According to HSEsol, orthorhombic osmium diboride has a cell parameter a of 2.841 Å, a unit cell dimension b of 4.651 Å and a c-axis lattice parameter of 4.052 Å. When it is measured, a = 4.684, b = 2.871, c = 4.075 Å (on the paper's own axes). According to HSE06+D3, InMnCu2 (Fm-3m) has a cell parameter a of 6.146 Å. In experiments on it, a = 6.187 Å (diffraction). At the revPBE+D3 level, magnesium ferrite (Imma) (remark: D3 may have made this false) shows a cell parameter a of 5.881 Å, a unit cell dimension b of 5.963 Å and a c-axis lattice parameter of 8.306 Å. At the RPBE level, filled skutterudite Ru4LaSb12 shows a cell parameter a of 9.455 Å. Measurements on it find a = 9.278 Å (filled skutterudite, high-pressure synthesis).